formula, space group, system, functional, remark, result, experimental value
In2B2N3As, P3m1, -, PET-OMat-S (machine-learned potential), doubtful: it includes the strain energy of another functional's geometry, formation energy from the elements 0.14 eV/atom, -
rhombohedral CuGaSi2O6, "R3, rhombohedral", -, SevenNet-l3i5 (machine-learned potential), -, volume 9.1 Å³ per atom, -
monoclinic Ti2N2O, "C2/m, monoclinic", -, r2SCAN, -, calculated direct band gap 1.648 eV, -
tetragonal Pt6AgAu, "P4/mmm, tetragonal", (001)-plane biaxial strain: -3%, PET-OMat-S (machine-learned potential), -, strain-induced change in total energy 16.49 meV atom⁻¹; average in-plane stress (tensile positive) -6.228 GPa, -
ZnIn2SnN4, Pm, on the lattice of ZnGa2SnN4, PET-MAD-S 1.6 (machine-learned potential), -, compression modulus 273 GPa, -
KAuF4, P4/mmm, -, LDA, -, volume 18.1 Å³ per atom, KAuF4 (I4/mcm): volume = 17.01 Å³/atom (diffraction)
cubic W2CrMn, "Fm-3m, cubic", -, SevenNet-l3i5 (machine-learned potential), -, polycrystalline P-wave velocity 4.927 km s⁻¹; shear sound speed (polycrystalline) 2.227 km s⁻¹; Debye temperature ΘD from the average sound velocity 315.6 K, -
monoclinic InAl5Sb6, "Pm, monoclinic", (001)-plane biaxial strain: -1%, PET-OMAD-S (machine-learned potential), -, strain-induced change in total energy 2.004 meV atom⁻¹; average in-plane stress (tensile positive) -1.094 GPa, -
CrMn2Ir, Fm-3m, -, PET-OMat-S (machine-learned potential), doubtful: the cell is unstable against strain in DFT, polycrystalline P-wave velocity 5.040 km s⁻¹; shear sound speed (polycrystalline) 2.485 km s⁻¹; Debye temperature ΘD from the average sound velocity 349.7 K, -
rhombohedral SrCaS2O8, "R-3, rhombohedral", -1.6% uniaxial deformation along [0001], PBEsol, -, volume 12.7 Å³ per atom, -
Co2PtAl3, Cmmm, -, PBEsol, -, Debye temperature ΘD from the average sound velocity 483.3 K, -
Co2Pd3Ni2, R3m, -, EAM (force field), -, volume 12.9 Å³ per atom, -
monoclinic BaAl4O7, "C2/c, monoclinic", +3.6% uniaxial deformation along [001], PBEsol, doubtful, harmonic mean of the directional hole effective masses 1.996 m0, -
trigonal Cd6S2SeTe3, "P3m1, trigonal", +2% uniaxial deformation along [0001], r2SCAN, -, calculated direct band gap 0.445 eV, -
orthorhombic Ba2VO3H, "Immm, orthorhombic", pressure: 12 GPa, TM, -, magnetic moment per atom 0.00 μ_B/atom, -
orthorhombic Sn3Si6C, "Imm2, orthorhombic", (001)-plane biaxial strain: +1%, r2SCAN, -, longest Sn–neighbour distance in the first coordination sphere 2.570 Å; strain along the (001) plane normal -0.800 %, -
orthorhombic Rb2K2Zn2SnSi, "Amm2, orthorhombic", -, PBEsol, -, harmonic mean of the directional hole effective masses 1.052 m0, -
monoclinic PtTa2S4Se2, "C2/m, monoclinic", pressure: 3 GPa, r²SCAN+D3(BJ), -, electronic DOS in a window of about ±0.2 eV centered on the Fermi energy 0.142 states/eV per atom, -
Cd2Zn2SeTe3, P-4m2, -, Stillinger-Weber (force field), -, stiffness matrix element C44 28.41 GPa; Poisson's ratio (Hill) 0.309; polycrystalline P-wave velocity 3.790 km s⁻¹; shear sound speed (polycrystalline) 1.994 km s⁻¹; Debye temperature ΘD from the average sound velocity 214.7 K, -
Ti2Mn4Al3, P-3m1, -, LDA, doubtful: it includes the strain energy of another functional's geometry, formation energy from the elements -0.31 eV/atom, -
tetragonal Hg4AgAl3, "P4/mmm, tetragonal", -, PBEsol, -, formation energy from the elements 0.10 eV/atom, -
monoclinic InTaP2O8, "C2/m, monoclinic", -, r2SCAN, doubtful, harmonic mean of the directional hole effective masses 2.718 m0, -
SrSnO3, P4/mbm, on the lattice of CaSnO3, PBEsol, -, photon energy at which the absorption coefficient reaches 10 μm⁻¹ 3.975 eV; power reflection coefficient at 589 nm 13.31 %; n at 589 nm 2.149; 589 nm extinction coefficient 0.000; n at 193 nm 2.629; 193 nm extinction coefficient 0.661, -
trigonal BaAl2V2O8, "P-3, trigonal", -, r2SCAN, -, formation energy from the elements -2.97 eV/atom, -